Computed values

Task: estimate the r²SCAN result for the (11-20) surface of Sc2SbTe (R3m) (4.0 Å film).
Answer: theoretical band-gap energy 0.00 eV

Q: What does LDA give for the (100) surface of Cd5Se4Te (I-4) (14.6 Å film)?
A: The theoretical band-gap energy is 0.58 eV.
When CdSe0.8Te0.2 (alloy, P63mc) is measured, the band gap is 1.56 eV (film, optical absorption).